Calculated properties

[HSE06] fergusonite yttrium orthoniobate: calculated widest gap near the Fermi level = 5.273 eV, calculated gap between filled and empty levels = 5.273 eV; vs observed: band gap 4.1 eV (powder, absorption edge and luminescence excitation)
[PBEsol] Pb3SnS4 (C2/m) (remark: doubtful: the gap is so narrow that the bands may be crossed or inverted): calculated band gap = 0.1 eV
[HSE12] Gd2S3 (Pnma), (001) surface, 7.5 Å film (remark: doubtful: it includes the strain energy of another functional's geometry): surface energy = 0.8 J/m2
[HSE06] Al₈P₂As₃Sb₃ (Cm), Se replacing Sb (Se_Sb) (site 1 of 3), 1 in 12 (remark: doubtful: it includes the strain energy of another functional's geometry): substitution energy = -0.2 eV
[r2SCAN+D3(BJ)] Sr₃SiCl₂ (100) surface (Immm), 12.2 Å film: ionization energy = 2.3 eV
[HISS] Pd₂NiAu (10-10) surface (R-3m), 5.6 Å film: net magnetic moment = 0.5 μB/atom
[r2SCAN+D3(BJ)-ATM] Zr₅N₅O₂ (C2/m), neutral N self-interstitial (Nᵢ), 36-atom cell: density of states within about 0.4 eV of the Fermi level = 0.088 states/eV per atom
[r2SCAN] Rh₃Pt₅ (I4/mmm): lattice constant a = 5.503 Å, lattice constant c = 7.766 Å
[optB86b-vdW] BaCuSF (barium copper sulfide fluoride), film with its surfaces parallel to the (100) planes, about 8 Å thick, with Br for the outermost F: calculated band gap = 1.6 eV
[PBEsol] Y5Ir3 (P63/mcm), Ni substituting for Ir, 1 in 12: density of states within about 0.4 eV of the Fermi level = 0.724 states/eV per atom
[revPBE0] SrTiP₂O₈ (C2/c), Si replacing P (Si_P), 1 in 8 (remark: doubtful: the cell isn't fully relaxed): calculated widest gap near the Fermi level = 2.936 eV, calculated gap between filled and empty levels = 2.936 eV, net spin moment of the cell = 1 μB, largest spin moment on one atom = 0.727 μB; vs observed: undoped SrTiP2O8 (phase not stated): optical gap 3.6 eV (UV absorption edge, UV-Vis absorption)
[HSE06] LaInO₃ (lanthanum indium oxide) (P2₁/m), (010) slab, 6.1 Å film: surface energy = 0.9 J/m2
[LDA] Ba2SrMgO (P4/mmm), neutral Mg vacancy, 30-atom cell, from the pure elements (remark: doubtful: it includes the strain energy of another functional's geometry): formation energy = 1.8 eV
[HSE06] CoGe (cobalt monogermanide) (Pnma), (100) slab, 10.7 Å film: calculated band gap = 0.0 eV; vs observed: bulk CoGe (P213): band gap 0 eV (metallic, no gap)
[SevenNet-l3i5 (machine-learned potential)] Ca₂LaPt₂ (I4/mmm): volume = 26 Å³/atom
[PBEsol] Zr₂Nb₂C₃ (001) surface (C2/m), 10.7 Å film: work function = 3.6 eV
[PET-MAD-S 1.6+D3(BJ) (machine-learned potential)] Ga₂Se₅ (C2/m): shear modulus (Hill average) = 15.55 GPa, Young's modulus (Hill average) = 37.95 GPa, Poisson's ratio (Hill average) = 0.221
[r2SCAN+SOC] Ba₃Sc₂NbO₉ (P-3m1): density of states within about 0.4 eV of the Fermi level = 0.547 states/eV per atom
[optPBE-vdW] Ba2MgZn3Ga4 (C222), Au substituting for Zn (5-fold site), 1 in 9 (remark: doubtful: it includes the strain energy of another functional's geometry): substitution energy = -0.6 eV
[LDA] Hf₂S₃Se (P2₁/m), two-dimensional structure, 1 layer (remark: doubtful: it includes the strain energy of another functional's geometry): formation energy = -1.6 eV/atom
[HSEsol] TiWN₂ (11-20) surface (P3m1), 6.1 Å film: density of states within about 0.2 eV of the Fermi level = 0.295 states/eV per atom
[HSE06+D3(BJ)] W₂MoVS₈ (Imm2), As replacing S (As_S) (site 3 of 4), 1 in 16 (remark: doubtful: the cells may differ in a second way, such as a distortion that only some of them made, so their differences needn't come from the stated change): substitution energy = 2.4 eV
[HSE06+D3] VSe₂ (vanadium(IV) selenide) (R3m): net magnetic moment = 0.3 μB/atom
[PBEsol+D3(BJ)] Rb₂AsOF₅ (100) surface (I4mm), 8.9 Å film: ionization energy = 6.0 eV